At the EAM (force field) level, Pt2Ni5CoFe6 (Amm2) shows a ΘD (elastic) of 340.1 K. According to HSE06+D3(BJ), an atomically thin sheet of ordered WS1.5Te0.5 (C2/m) (1 layer thick) has an electron band mass of 0.39 m_0. At the r2SCAN meta-GGA level, a slab model of the (110) surface of AlCoVTi (roughly 8 angstroms thick) shows a vacuum work function of 4.38 eV. At the PET-OMat-S (machine-learned potential) level, a neutral H interstitial in In5Sn2 (C2/m) (28-atom cell, In-rich) shows a defect formation energy of 0.73 eV. According to HSE06 hybrid DFT, neutral Vac_{S} (site 2 of 3) in ordered TaWS1.5Se2.5 (P3m1) (36-atom simulation cell) has an electronic density of states near the Fermi level (within about 0.4 eV) of 0.292 states/eV per atom. According to GGA-PBEsol, S_{Cl} (site 2 of 2) in RbCl (rubidium chloride) (R3m) (site fraction 1/14) has a net spin magnetic moment per cell of 1 μ_B. At the SevenNet-0 (machine-learned potential) level, ZnAgPt2Sc4 (R-3m) shows a lowest optical phonon frequency at Γ (imaginary shown as negative) of 42.87 cm⁻¹. According to PBEsol+DMFT, the GaNiFe2 inverse Heusler alloy (110) surface (8.0 Å thick film) has a max. long-lived d moment (PM state) of 2.575 μ_B and an instantaneous d-shell moment (maximum over sites) of 2.775 μ_B. According to GGA-PBEsol, Fe_{Nb} in TaNb2VO8 (P2/m) (site fraction 1/4) has a substitutional energy of 2.69 eV. According to r2SCAN meta-GGA, CdSn7O8 (Pmm2) has an electronic density of states near the Fermi level (within about 0.4 eV) of 0.094 states/eV per atom. According to r2SCAN+rVV10, an atomically thin sheet of SnSe (stannous selenide) (P21/m) (2-layer stack) (remark: doubtful: the cells may differ in a second way, such as a distortion that only some of them made, so their differences needn't come from the stated change) has an electron affinity (EA) of 3.49 eV. Experimentally, SnSe (orthorhombic (GeS-type, Pnma)) has an electron affinity of 4.03 eV ((100) face, photoemission plus optical absorption). At the r2SCAN meta-GGA level, the (110) surface of Co4PdNi (Amm2) (4.3 Å film) shows a vacuum work function of 4.53 eV. According to HSE06 hybrid DFT, the (10-10) surface of Mg5Cu (P-62m) (4.6 Å film) (remark: doubtful: it includes the strain energy of another functional's geometry) has a surface energy σ of 0.83 J/m^2. At the r2SCANh level, P_{Mo} in scheelite-type barium molybdate(VI) (site fraction 1/4) shows a calculated largest gap near EF of 3.790 eV, a calculated HOMO-LUMO energy gap ΔEHL of 0.912 eV, a net spin magnetic moment per cell of 1 μ_B and a highest spin moment of any atom of 0.225 μ_B. Measurements on undoped BaMoO4 (scheelite, I41/a) find an optical gap of 4.5 eV (powder, ball-milled 5 h at 500 rpm, crystallite size 24 nm, UV-Vis absorption). According to GGA-PBEsol, neutral Vac_{Au} (site 3 of 3) in Au5Hf (C2/m) (36-atom simulation cell, Au-rich chemical potentials) has a defect formation energy of 1.12 eV. At the BEEF-vdW level, Pd3ScCa2 (P4/mmm) (remark: doubtful: it includes the strain energy of another functional's geometry) shows an enthalpy of formation of -0.76 eV/atom.